1. monoclinic HgAg₂GeS₂Te₂ (No. 5): DFT-r2SCAN volumetric mass density 6.103 g/cc, average nearest-neighbour interatomic distance 2.480 Å
2. orthorhombic AlNiAuMn (No. 47), on the lattice of MnRhNiAl: DFT-PBEsol average nearest-neighbour interatomic distance 2.529 Å, avg. NN distance at the Au site (14 neighbors) 2.715 Å
3. stannite copper cobalt tin selenide: DFT-PBEsol volume per atom 21.8 Å^3/atom; vs lab value: volume = 22.72 Å³/atom (diffraction)
4. RbKNaAs (P63mc): DFT-PBEsol softest optical mode frequency at q = 0 (negative if unstable) 46.50 1/cm
5. trigonal AlInSbAs (No. 156): DFT (LDA) isotropic shear modulus μ (Hill approximation) 28.92 GPa, VRH-averaged elastic modulus E 74.33 GPa, elastic tensor component C11 99.93 GPa, elastic tensor component C12 41.18 GPa, elastic tensor component C13 29.36 GPa, elastic tensor component C33 119.0 GPa
6. tetragonal MgBa₄O₅ (No. 87): DFT-HSE06 computed direct band gap 3.674 eV, reciprocal of the direction-averaged inverse hole effective mass 0.949 mₑ
7. orthorhombic Sc₃LaO₆ (No. 44), +1% biaxial strain in the (010) plane, other dimensions held: DFT-PBEsol CBM effective mass 1.69 mₑ
8. tetragonal NiIr₂W₃ (No. 123): PET-OMat-S (machine-learned potential) elastic tensor component C44 186.7 GPa, Poisson's ratio from the Hill-averaged bulk and shear moduli 0.286, longitudinal sound velocity v_l (polycrystalline) 5.091 km s⁻¹, transverse acoustic velocity v_T in polycrystalline form 2.786 km s⁻¹, elastic-constant Debye temperature T_D 378.4 K